First-principles data

- Li₇Ga (space group P1̄): HSE06 hybrid DFT bulk modulus K 19 GPa
- barium disilicide (space group P4₃32), at 3 GPa: HSE06 hybrid DFT calculated E_gap 0.36 eV; vs experiment: BaSi2 (Pnma) at ambient pressure: band gap = 1.24 eV (diffuse reflectance)
- Li8Si (space group I4/mmm): PET-OMAD-S (machine-learned potential) volume 17.2 Å³/atom
- O1-NiO2 (space group P-3m1), +0.8% uniaxial strain along [1-100]: PET-OMAD-S+D3(BJ) (machine-learned potential) ΔE vs. the undeformed cell 0.542 meV per atom, uniaxial stress (tension positive) 2.303 GPa
- Ti5Te8 (space group C2/m): AM05 volume 24.7 Å³/atom
- Re₃Ge (space group Pm3̄n): rev-vdW-DF2 enthalpy of formation 0.51 eV per atom
- NbMo₂PtTe₈ (space group P2/m): rev-vdW-DF2 enthalpy of formation -0.13 eV per atom
- Na₃PuO₄ (space group Fmmm), +3.6% biaxial strain in the (001) plane: HSE06 hybrid DFT (remark: doubtful) calculated E_gap 0.00 eV
- Ta₂V (space group I4/mmm): r2SCAN+rVV10 volume 16.4 Å³/atom
- cobalt disilicide (space group C2/m): DFT (PBEsol) theoretical density 5.169 g/cm³, mean nearest-neighbor separation 2.283 angstrom, lattice constant a 7.942 angstrom, unit-cell edge length b 3.257 angstrom, cell parameter along the c axis 6.616 angstrom, interaxial angle β in the conventional cell 120.2 degrees; vs experiment: CoSi2 (cubic, Fm-3m): density = 4.95 g/cm³
- NiCo₂CuSn₄ (space group C2/m), on the lattice of NiAu2CuSn4: HSE06 hybrid DFT density of states N(E) averaged over approximately EF ± 0.2 eV 0.502 states/eV per atom
- Ba₂LaTaO₆ (space group C2/m): HSE06+BSE (remark: doubtful) lowest direct exciton binding energy 0.614 eV, refractive index at 589 nm including excitonic effects 2.187
- Cs₂KVF₇ (space group P4/mbm): PBE+U enthalpy of formation -3.11 eV per atom
- Sn5S6 (space group R-3m): SCAN+rVV10 density of states N(E) averaged over approximately EF ± 0.4 eV 0.378 states/eV per atom
- In₃AlGaPAs₄ (space group C2), -1.5% biaxial strain in the (100) plane: DFT (PBEsol) volume 25.0 Å³/atom
- Ta₃Zr₂Fe₂ (space group C2/m), -2.4% biaxial strain in the (001) plane: r2SCAN meta-GGA density of states N(E) averaged over approximately EF ± 0.2 eV 0.724 states/eV per atom, ΔE vs. the undeformed cell 13.62 meV per atom, mean in-plane stress σ∥ (positive = tensile) -5.559 GPa
- Hf₃Zn₅ (space group Pmmm): OFR2 (remark: doubtful: it includes the strain energy of another functional's geometry) enthalpy of formation -0.17 eV per atom
- hexagonal FeGe (space group P6/mmm): r2SCAN meta-GGA shear sound speed (polycrystalline) 3.091 km s⁻¹, Debye temperature ΘD from the average sound velocity 416.5 K; vs experiment: FeGe (cubic B20, P213): Debye temperature = 390 K (single crystal, calorimetric, low-temperature specific heat)
- LiMgFeO3 (space group Imm2), +1.5% uniaxial strain along [001]: rigid-ion Morse (force field) ΔE vs. the undeformed cell 1.408 meV per atom, uniaxial stress (tension positive) 3.399 GPa
- Al8PAs5Sb2 (space group R3m), +0.5% biaxial strain in the (11-20) plane: r2SCAN meta-GGA volume 24.3 Å³/atom
- C₈H₄Cl₂N₂ (space group C2/c), at 2 GPa: HSE06+D3(BJ) calculated lowest direct bandgap 3.392 eV
- ScAg₂O₄ (space group I4₁/a), +2% biaxial strain in the (001) plane: r2SCAN meta-GGA ΔE vs. the undeformed cell 7.207 meV per atom, mean in-plane stress σ∥ (positive = tensile) 5.146 GPa
- C6H4IN3 (space group Fdd2): r2SCAN+D3(BJ) me* 1.64 m_0
- W (space group Im-3m): DFT (PBEsol) density of states N(E) averaged over approximately EF ± 0.2 eV 0.471 states/eV per atom, mean carrier speed at the Fermi energy 8.246 10⁵ m/s
- Cd₂Zn₄SSe₅ (space group Cm): r2SCAN meta-GGA volume 24.1 Å³/atom
- Ta2WMoSe8 (space group P-6m2): r2SCAN+D3(BJ) density of states N(E) averaged over approximately EF ± 0.4 eV 0.348 states/eV per atom
- Cs₂K₂Mg₄Sb₃As (space group I4mm): PET-OMAD-S (machine-learned potential) elastic modulus C44 8.80 GPa, Poisson's ratio (Voigt–Reuss–Hill average) 0.244, polycrystalline longitudinal elastic wave velocity vl 3.132 km s⁻¹, shear sound speed (polycrystalline) 1.824 km s⁻¹, Debye temperature ΘD from the average sound velocity 189.0 K
- tin(IV) selenide (space group P2₁/c): r2SCAN+rVV10 (remark: doubtful: it includes the strain energy of another functional's geometry) enthalpy of formation -0.36 eV per atom; vs experiment: SnSe2 (P-3m1): formation enthalpy = -124.7 kJ/mol (298 K)
- BeCu₂GeS₄ (space group I4̄), -0.5% biaxial strain in the (001) plane: HSE06 hybrid DFT volume 17.2 Å³/atom
- TaNi₆Si (space group P4/mmm), on the lattice of TaNi6Ga: r2SCAN meta-GGA mean nearest-neighbor separation 2.498 angstrom, mean bond length between the Si site and its 12 nearest neighbours 2.504 angstrom
- Zr₄Pt₂NiPd (space group Pm): r2SCAN-L density of states N(E) averaged over approximately EF ± 0.2 eV 0.775 states/eV per atom
- Bi₂CN₂O₂ (space group P3̄m1), +1.2% biaxial strain in the (10-10) plane: DFT (PBEsol) ΔE vs. the undeformed cell 1.875 meV per atom, mean in-plane stress σ∥ (positive = tensile) 1.758 GPa